DFT results

Calculations on N-niobium pentoxide in C2/m with r²SCAN yield a high-frequency dielectric constant ε_∞ (r2SCAN) of 4.89.

Calculations on the (221) surface of Nb4PtZn2 in Cmmm with r²SCAN yield an electron work function of 4.17 eV.

With r²SCAN, we obtain for Tc3Si in Immm a heat of formation of -0.29 eV/atom.

With r²SCAN, we obtain for the (100) surface of SrIr4Zn8 in I4/mmm a surface energy of 1.20 J/m2.

With r²SCAN, we obtain for W3TaSi8 in P4/mmm a shear modulus of elasticity of 181 GPa and a Young's modulus of 427 GPa.

Calculations on Mn4WGe4 in I4/m with r²SCAN yield an incompressibility of 42 GPa.

With a fit to the RPA's screening (on r2SCAN's bands), we obtain for Ti3Zn4Ge3O16 in R32 an inverse screening length μ of 1.40 Å⁻¹.

Calculations on MnUO4 (manganese uranate) in Cmmm with r2SCAN+U yield a max. atomic moment of 4.13 μ_B, a saturation magnetic polarisation J_s of 0.74 T and an energy of the lowest non-ferromagnetic order relative to the ferromagnetic state of 5 meV per magnetic atom.

With HSE, we obtain for V6LuS8 in P-3m1 a calculated minimum direct band gap of 0.15 eV.

Calculations on Co3B4 in Immm with r²SCAN yield a heat of formation of -0.11 eV/atom.

With r²SCAN, we obtain for the (010) face of Cu4ThLi in Cmmm a surface energy of 1.32 J/m2.

With r²SCAN, we obtain for the (001) face of HgAuTaTi2C2 in P2/m (remark: on (001), O next to Hg, H to Au) a r2SCAN activation energy for H2O dissociation from the gas phase of 1.08 eV, an activation barrier E_a for H2O(ads) dissociation calculated with the r2SCAN functional of 1.37 eV, an energy of the H2O dissociation transition state with the r2SCAN functional of 1.08 eV and an adsorption energy ΔE_ads of H2O dissociated into neighboring fragments, calculated with r2SCAN of 0.37 eV.

Calculations on CdNi3B2 in P6222 with r²SCAN yield a heat of formation of -0.20 eV/atom.

Measurements on VO2 (monoclinic M1, P21/c) find a bulk modulus of 194 GPa (single crystal, 300 K, single-crystal XRD equation of state). With r²SCAN, we obtain for VO2 (vanadium dioxide) in C2/m an incompressibility of 103 GPa.

Calculations on Mg2Y2Si2Te in R-3m with r2SCAN+rVV10 yield a density ρ of 3.94 g/cc, a decomposition energy ΔE_d (compound minus competing phases) of 22 meV atom⁻¹ and a cohesive energy of 4.34 eV/atom.

Calculations on In2Pd5La in I4/mmm with r²SCAN yield a V/N of 18.2 Å^3/atom.